Compound; Space group; System; experiment; Method; Remark; Result
Na2HgSiS4; I-42m; -3% uniaxial strain along [110]; -; r2SCAN; -; mean atomic volume 24.0 A^3/atom
RbLiAg2Te2; P-3m1; -; -; WC; -; E_form -0.58 eV per atom
Au2CdSnS3Se; Cm; -; -; vdW-DF3-opt1; -; mean atomic volume 24.1 A^3/atom
ordered Zr0.5Ti0.5B2; P6/mmm; -; -; r2SCAN; -; bulk resistivity at room temperature 5.9 micro-ohm cm
ordered Mg0.25Hg0.75S; P-43m; -; -; PBEsol; -; CBM effective mass 0.05 m0
Sc2Se3; Pnma; biaxially strained by +3% in the (001) plane; -; r2SCAN; -; lowest optical phonon frequency at Γ (imaginary shown as negative) 50.86 cm⁻¹
CaNi2InZn2; P-3m1; -; -; HSE06; -; E_form -0.20 eV per atom
LaIr2B2N; I4/mmm; -; -; BLYP; -; mean density of states in a window of roughly ±0.2 eV centred on E_F 0.177 states/eV per atom
InAl2PAs2; I-4m2; external pressure of 3 GPa; -; PBEsol; without LO-TO splitting; highest-frequency Γ mode without LO–TO splitting 415 cm⁻¹
Mg6La4CuAg; Fmm2; -; -; PBEsol; -; mean atomic volume 25.4 A^3/atom
cubic BAs; F-43m; +2% biaxial strain in the (110) plane, other dimensions held; unstrained BAs (zinc blende, F-43m): highest zone-centre phonon = 697.7 cm⁻¹ (single crystal, Raman spectroscopy); HSE06; without LO-TO splitting; highest-frequency Γ mode without LO–TO splitting 703 cm⁻¹
PbZn3TeSe2S; Pm; -; -; PBEsol; -; E_form -0.49 eV per atom
Sc2O2Se; P-3m1; -; -; LDA; -; calculated minimum direct energy gap 2.046 eV
LuZnGa2; P4/mmm; -; -; SevenNet-0 (machine-learned potential); -; "G_VRH 26.68 GPa; isotropic Young's modulus in the Voigt–Reuss–Hill (VRH) scheme 70.76 GPa; elastic modulus C11 93.14 GPa; elastic modulus C12 58.12 GPa; elastic modulus C13 52.86 GPa; elastic modulus C33 97.21 GPa"
orthorhombic OsB2; -; external pressure of 1.5 GPa; OsB2 (Pmmn) at ambient pressure: volume = 9.14 Å³/atom (diffraction); HSE06; -; mean atomic volume 9.0 A^3/atom
AgSn2; Fm-3m; -; -; PET-OMAD-S (machine-learned potential); -; lowest optical phonon frequency at Γ (imaginary shown as negative) 96.68 cm⁻¹